DFT results

Formula, Space group, Case, Method, Remark, Magnetization M [μB/atom], experiment
cubic perovskite BaFeO3, -, -, r2SCAN+rVV10, -, 0.80, "saturation moment per atom = 0.7 μB (cubic perovskite, powder, in a saturating field, magnetisation)"
Cr3Pd7, C2/m, -, PBEsol, not the ground state, 0.89, -
CoAlF6, R-3, "(10-10) slab, 4.3 Å film", HSEsol, -, 0.50, -
MoMn2Al, P4/mmm, "(110) slab, 6.2 Å film", r²SCAN, doubtful, 1.47, -
ErV2Ga4, I4/mmm, "(100) slab, 9.8 Å film", PBEsol, -, 0.38, -
CoOsF6, R-3, "(11-20) surface, 10.4 Å film", PBEsol, -, 0.75, -
LiFeHf2O6, R3, -, WC, -, 0.50, -
WRh8, -, "slab model of the (110) surface, about 11 Å thick ({100} on the underlying cubic axes), with Co for the outermost Rh", HSE06, doubtful: the result may owe much to the strain of another method's geometry, 0.77, -
PdMnNi3, Imm2, -, r²SCAN, -, 1.24, -
Ca3EuP2Br2, Pm, -, r²SCAN, -, 0.87, -
SrCuMnTe3, P21/m, "(001) slab, 9.0 Å film", LDA, -, 0.68, -
Fe3As, P63/mmc, "(10-10) surface, 13.0 Å film", LDA, -, 1.52, -